First-principles data

[r2SCAN] Ti2Te3 in P-31c: mean atomic volume = 25 Å³ per atom
[LDA] Ge2Al2S5 in P-3m1: incompressibility = 51 GPa
[LDA] Mo6BC3 in Amm2: formation enthalpy = 0.1 eV atom⁻¹
[PBEsol] β-tridymite silicon(IV) oxide, +2.4% biaxial strain in the (0001) plane: mean atomic volume = 18 Å³ per atom; vs measured: unstrained SiO2 (P63/mmc): volume = 15.23 Å³/atom (diffraction)